The (0001) face of 1T-nickel ditelluride (no spin) was studied in r²SCAN+rVV10, where its work function equals 4.7 eV. Measurements on it find a work function of 4.5 eV (single crystal, (0001) face, 300 K, low-energy cutoff in two-photon photoemission).
The (1 1 0) face of Nb3Al2C (P4132, no. 213) was studied in the study of adsorption in BEEF-vdW (on RPBE's structures), where its spread of the adsorption energy of H over BEEF-vdW's ensemble equals 0.09 eV, its spread of the adsorption energy of N over BEEF-vdW's ensemble equals 0.26 eV and its spread of the adsorption energy of H less that of N over BEEF-vdW's ensemble equals 0.28 eV.
The (1 0 1) face of AgZn2Al (Pmm2, no. 25) was studied in r²SCAN, where its adsorption energy of whole NH3 in r2SCAN equals -0.81 eV.
Sc26HfN27 (Fm-3m, no. 225) (no spin) was studied in r²SCAN, where its density equals 4.67 g/cm³, its cohesive energy equals 6.64 eV/atom and its states at Fermi level equals 0.059 per eV per atom.
ScGa7N8 (Cm) was studied in r²SCAN, where its shear modulus equals 95 GPa and its Young's modulus equals 244 GPa.
Within r²SCAN, La4F (P-43m, no. 215) (no spin) is found to have a volume of 35 Å³ per atom.
Ti3InB (Pm-3m, no. 221) (no spin) was studied in r²SCAN, where its density equals 5.55 g/cm³, its cohesive energy equals 5.00 eV/atom and its states at Fermi level equals 0.678 per eV per atom.
Within r²SCAN+rVV10, AlB2-type BaGa2 (P6/mmm) is found to have a volume of 28 Å³ per atom.
A vacancy on the oxygen sublattice (VO) in Mg5ZnO6 (C2/m, no. 12) was studied in the study of a defect in DD-RSH-CAM (on r²SCAN's structures), where its defect's deepest level by DD-RSH-CAM, from the nearer band edge equals 3.70 eV and its anion vacancy's donor level below the conduction-band bottom, by DD-RSH-CAM equals 2.88 eV.
molybdenum digermanide (P6222, no. 180) was studied in r²SCAN, where its energy of formation equals -0.1 eV per atom.
Within r²SCAN, the (0 0 1) face of MgTaRh2 (P4/mmm, no. 123) is found to have a surface energy of 1.5 J/m².
Within r²SCAN, MnW23N48 (C222, no. 21) is found to have a volume of 20 Å³ per atom.
cubic spinel zinc gallate was studied in NEVPT2, where its energy of Cr³⁺'s ⁴T2 band equals 2.30 eV and its energy of Cr³⁺'s ⁴T1(F) band equals 3.34 eV.
Within r²SCAN, Ba4Ir3O10 (Cmce, no. 64) (remark: the magnetic order is undecided) is found to have a net moment of 0.1 μB per atom.
Within r²SCAN, stannite Cu2HgSiTe4 is found to have a net moment of 0.0 μB per atom.
BaPbO3 (Imma) was studied in r²SCAN, where its energy of formation equals -1.9 eV per atom.
Within the study of adsorption in HSE06 (starting from r²SCAN's structures), the (10-10) face of Hf6RuSb2 (P-62m, no. 189) is found to have an adsorption energy of H by HSE06 of -1.455 eV.
UV2O6 (P-1, no. 2) was studied in r²SCAN+U, where its bulk modulus equals 210 GPa.
chromium(II) oxide (P42/mmc, no. 131) was studied in r²SCAN, where its volume equals 12 Å³ per atom.
Within r²SCAN, NiAgIn4 (P4/nbm, no. 125) is found to have a volume of 20 Å³ per atom.
Within r²SCAN, Ag3Hg2In3Te8 (P-4, no. 81) is found to have a volume of 34 Å³ per atom.
Ag2HgSnSeS3 (Cm, no. 8) was studied in HSEsol, where its calculated band gap equals 0.7 eV.
Sr3Al3Si2 (Cmcm) was studied in r²SCAN, where its volume equals 27 Å³ per atom.
Zr5Al3C (P63/mcm, no. 193) was studied in GGA-PBEsol, where its bulk modulus equals 113 GPa.
Within r²SCAN, the (1 0 2) face of ZrCuSiAs-type LaZnAsO (P4/nmm, no. 129) (remark: on (102), next to La and O) is found to have a barrier to splitting adsorbed H2 in r2SCAN of 0.74 eV, a barrier to splitting gaseous H2 in r2SCAN of 0.643 eV and a transition-state energy for splitting H2 in r2SCAN of 0.64 eV.
Ca2In2O5 (Pnma, no. 62) was studied in r²SCAN, where its density equals 5.07 g/cm³, its energy above competing phases equals 70 meV/atom and its cohesive energy equals 4.98 eV/atom.
Within r²SCAN, Zr2Ta3Si4 (P21/c, no. 14) (face: (0 1 0)) is found to have a surface energy of the lowest termination of (010) of 2.34 J/m².
The (3 1 1) face of GeAs4Se8 (F-43m, no. 216) was studied in r²SCAN+rVV10, where its surface energy equals 0.3 J/m².
Cr2UO6 (P-31m, no. 162) was studied in r²SCAN+U, where its largest atomic moment equals 2.36 μB, its magnetisation equals 0.00 T and its lead of parallel spins over the best other order equals -37 meV per magnetic atom.
Within HSE, CdZnGe2As4 (I-4, no. 82) is found to have a volume of 24 Å³ per atom.
Within HSE06 with spin-orbit coupling where it matters, averaged at 300 K, over all directions, AcPtI (P-3m1) is found to have a mean hole mass in HSE06 of 1.10 mₑ.
CaRhCu (Imma, no. 74) was studied in r²SCAN+rVV10, where its shear modulus equals 45 GPa and its Young's modulus equals 118 GPa.